Calculations on Sr4Ca3Al5 in P63/mmc with r²SCAN+rVV10 yield a mean atomic volume of 31.3 Å3/atom.
With r2SCAN meta-GGA, we obtain for EuAlF5 in Immm (remark: the magnetic order is undecided) a net spin moment of 1.00 μB/atom.
With r²SCAN+U, we obtain for alpha-Co2P2O7 in P21/c a compression modulus of 131 GPa.
Calculations on the (10-1) facet of Ho5V2O12 in C2/m (against: Si) with r²SCAN+rVV10 (remark: the crystal distorts in a learned potential; 4f levels left out) yield an ionization potential (semilocal DFT) of 3.67 eV and an electron affinity E_ea calculated with a semilocal XC functional of 2.84 eV.
Calculations on HfTiO4 in P-1 with r2SCAN meta-GGA yield a compression modulus of 183 GPa. Measurements on HfTiO4 (columbite-type (alpha-PbO2), disordered cations, Pbcn) find a bulk modulus of 147 GPa (ceramic, 300 K, high-pressure x-ray diffraction).
Calculations on Li2TaO3 in Immm with r²SCAN+rVV10 yield a compression modulus of 161 GPa.
Calculations on Hf3SiC2 in P63/mmc with r2SCAN meta-GGA yield a formation energy from the elements of -0.96 eV/atom.
Calculations on CuMnVO4 in Cmcm with r²SCAN+U+rVV10 yield a modulus of rigidity (G) of 44 GPa and a tensile modulus of 118 GPa.
Calculations on Ca4Zr4Ge7RuO28 in P1 with r2SCAN meta-GGA yield a formation energy from the elements of -2.59 eV/atom.
With r2SCAN meta-GGA, we obtain for Lu3Cu4Sn4 in Immm a mean atomic volume of 19.7 Å3/atom.
Calculations on UHfZr2C4 in R3m with r2SCAN meta-GGA yield a formation energy from the elements of -0.84 eV/atom.
Calculations on Ca3Si2P4 in P21/c with r2SCAN meta-GGA yield a net spin moment of 0.00 μB/atom.
Calculations on the (001) facet of RaCrO4 in I41/a (NSP calculation) with r2SCAN meta-GGA yield a surface energy of 0.38 J/m^2.
Calculations on Mo2RuB2 in P4/mbm with r2SCAN meta-GGA yield a calculated density of 9.44 g/cc, an energy relative to competing phases of 92 meV atom⁻¹, an energy of cohesion of 6.32 eV/atom and a total density of states (TDOS) at E_F of 0.55 per eV per atom.
Calculations on Al substituting for Si (Al_Si) in alpha-quartz SiO2 with the study of a defect in HSE06 (with r²SCAN's lattice and size correction) yield a defect acceptor charge transition level (CTL) relative to E_V from the HSE06 hybrid functional of 1.36 eV and a distance of the deepest charge transition level from the closer band edge, calculated with HSE06 of 1.36 eV.
Calculations on RhIr2 in Immm with r²SCAN, from the Fermi surface yield an average plasma frequency ω_p of 8.55 eV.
Calculations on TlScS2 in R-3m with r2SCAN meta-GGA (remark: no self-trapped carrier was found) yield an E_ST(h⁺) of 0.00 eV.
With r2SCAN meta-GGA, we obtain for Mg2CdZn2Se5 in Imm2 a r2SCAN-calculated ε_inf of 5.43.
With r2SCAN meta-GGA, we obtain for the (11-20) facet of NiCuBi2 in P-3m1 (NSP calculation) a surface energy of 0.76 J/m^2.
Calculations on Hf2NiGe in P21/m with r2SCAN meta-GGA yield a formation energy from the elements of -0.66 eV/atom.
With r2SCAN meta-GGA, we obtain for the (112) facet of Nb5Ga3 in I4/mcm a surface energy of 2.30 J/m^2.
With r2SCAN meta-GGA, we obtain for LaGeSbO6 in P312 an energy of the self-trapped electron level below the conduction band edge of 1.94 eV and a stabilization energy due to electron self-trapping of 0.42 eV.
Calculations on Cu3VS4 in I-42m with r2SCAN meta-GGA yield a calculated density of 4.33 g/cc and an energy of cohesion of 4.15 eV/atom. When Cu3VS4 (sulvanite, P-43m) is measured, the density is 4 g/cm³ (specific gravity).
Calculations on SO2F2 in P41212 with r²SCAN+rVV10 yield a calculated density of 2.42 g/cc, an energy relative to competing phases of -77 meV atom⁻¹ and an energy of cohesion of 3.78 eV/atom.
With r2SCAN meta-GGA, we obtain for the (001) surface of LaMnCuP2 in I-4m2 (slab: large) a meta-GGA (r2SCAN) adsorption energy for *O of -1.07 eV.
With the study of doping limits (r²SCAN+rVV10, against HSE06's band edges), we obtain for AgCuCdSnSe4 in I-4 a depth of the n-type pinning level below the bottom of the conduction band of 0.00 eV, a p-type doping limit above the VBM of 0.22 eV and a larger of the n-type and p-type doping limits of 0.22 eV.
With r2SCAN meta-GGA, we obtain for KTlSbF5 in Cmcm a particle elongation (Gibbs–Wulff construction) of 1.02, a proportion of the equilibrium particle surface occupied by the dominant facet type of 65 % and an energy of formation of a 5 nm nanocrystal of -2.523 eV/atom.
Calculations on CuMo17N36 in R3m with r2SCAN meta-GGA (remark: the magnetic order is undecided) yield a net spin moment of 0.02 μB/atom.
With r²SCAN+rVV10, we obtain for the (110) surface of Tl2Pb2Te3 in C2/c a surface energy of 0.35 J/m^2.
With r2SCAN meta-GGA, we obtain for the (31-2) surface of HfTi3N in C2/m a r2SCAN E_ads(H2O, molecular) of -0.96 eV.
Calculations on the (111) surface of MnPtZn2 in Fm-3m with r2SCAN meta-GGA yield a work function Φ of 3.86 eV.
With HSEsol, we obtain for HgSc16Ge7Se32 in P-43m a calculated density of 4.67 g/cc and an energy relative to competing phases of 82 meV atom⁻¹.